Simulation summary

| compound | symmetry | system | method | remark | result | experiment |
|---|---|---|---|---|---|---|
| Cs<sub>2</sub>Ag<sub>4</sub>CdFe<sub>6</sub>F<sub>26</sub> | Cm, monoclinic | - | HSE06 hybrid DFT | - | computed minimum vertical gap between the valence and conduction bands 2.22 eV | - |
| MnFeSe<sub>2</sub>I | C2/m, monoclinic | - | r2SCAN+rVV10 | - | computed minimum vertical gap between the valence and conduction bands 0.67 eV | - |
| V<sub>2</sub>OI<sub>2</sub> | I4/mmm, tetragonal | - | HSE06 hybrid DFT | - | computed minimum vertical gap between the valence and conduction bands 2.57 eV | - |
| Mn<sub>7</sub>Fe<sub>16</sub>O<sub>32</sub> | P-1, triclinic | - | r2SCAN+U | - | computed minimum vertical gap between the valence and conduction bands 0.54 eV | - |
| Li<sub>2</sub>Ca<sub>2</sub>NdYF<sub>12</sub> | C2, monoclinic | - | r2SCAN0 | 4f levels left out | computed minimum vertical gap between the valence and conduction bands 10.59 eV; computed band gap including spin-orbit coupling 10.57 eV | - |
| Y4Zr4O5N4I6 | I-4m2 | - | HSE06 hybrid DFT | - | computed minimum vertical gap between the valence and conduction bands 2.30 eV; computed band gap including spin-orbit coupling 2.07 eV | - |
| La2Zn2S5 | Pbam | no spin | r2SCAN+rVV10 | - | computed minimum vertical gap between the valence and conduction bands 1.53 eV | - |
| Te2SO7 | Pmn21 | - | HSE06+D3 | - | computed minimum vertical gap between the valence and conduction bands 5.04 eV; D<sub>calc</sub> 4.69 g/cc; energy above the lowest-energy combination of other phases -45 meV atom⁻¹ | density 4.61 g/cm³ (calculated from X-ray cell) |
| MnRh<sub>2</sub>O<sub>5</sub>H | P-6m2, hexagonal | - | HSE06 hybrid DFT | - | computed minimum vertical gap between the valence and conduction bands 2.53 eV | - |
| InZrSbO<sub>6</sub> | P321, trigonal | - | r2SCAN+rVV10 | - | computed minimum vertical gap between the valence and conduction bands 4.15 eV | - |
| TaO2(NO3) | P-1 | - | r2SCAN+rVV10 | - | computed minimum vertical gap between the valence and conduction bands 2.70 eV | - |
| CaCd<sub>2</sub>P<sub>2</sub> | P-3m1, trigonal | - | HSE06 hybrid DFT | - | computed minimum vertical gap between the valence and conduction bands 1.61 eV; computed band gap including spin-orbit coupling 1.58 eV | band gap 1.58 eV (powder, photoluminescence) |
| takedaite (calcium orthoborate) | - | - | HSE06 hybrid DFT | - | computed minimum vertical gap between the valence and conduction bands 6.76 eV | - |
| BiNbO4 | P21/c | - | r2SCAN+rVV10 | - | computed minimum vertical gap between the valence and conduction bands 3.08 eV | BiNbO4 (P-1): optical gap 3.36 eV (at an unstated temperature, by diffuse reflectance, on a polycrystal) |
| BeAlBO4 | Cmcm | - | HSE06 hybrid DFT | - | computed minimum vertical gap between the valence and conduction bands 8.12 eV | - |
| Cs<sub>4</sub>CuAlTe<sub>4</sub> | I222, orthorhombic | - | r2SCAN meta-GGA | - | computed minimum vertical gap between the valence and conduction bands 2.16 eV | - |
| ZnMn<sub>2</sub>SiS<sub>5</sub> | I4/mmm, tetragonal | - | r2SCAN+rVV10 | - | computed minimum vertical gap between the valence and conduction bands 1.23 eV | - |
| Ca<sub>2</sub>AlVO<sub>6</sub> | P2<sub>1</sub>, monoclinic | - | HSE06 hybrid DFT | - | computed minimum vertical gap between the valence and conduction bands 3.16 eV | - |
| Er<sub>2</sub>MoO<sub>5</sub> | P4<sub>2</sub>/m, tetragonal | - | HSE06 hybrid DFT | 4f levels left out | computed minimum vertical gap between the valence and conduction bands 1.53 eV | - |
| LaNiO<sub>2</sub> | C2/m, monoclinic | - | r2SCANh | - | computed minimum vertical gap between the valence and conduction bands 2.62 eV; D<sub>calc</sub> 5.30 g/cc; energy above the lowest-energy combination of other phases 174 meV atom⁻¹ | - |
| WO2 | Pbcn | - | r2SCAN+U | - | computed minimum vertical gap between the valence and conduction bands 1.17 eV | - |
| Mg<sub>4</sub>Si<sub>2</sub>O<sub>7</sub>(OH)<sub>2</sub>·H<sub>2</sub>O | Imm2, orthorhombic | - | HSE06 hybrid DFT | - | computed minimum vertical gap between the valence and conduction bands 6.52 eV | - |
| Ti<sub>3</sub>O<sub>5</sub> (trititanium pentoxide) | P-1, triclinic | - | r2SCAN+U | - | computed minimum vertical gap between the valence and conduction bands 0.84 eV | Ti3O5 (C2/m): band gap 0.14 eV |
| PtSi<sub>2</sub>O<sub>6</sub> | P-1, triclinic | - | r2SCAN meta-GGA | - | computed minimum vertical gap between the valence and conduction bands 2.50 eV | - |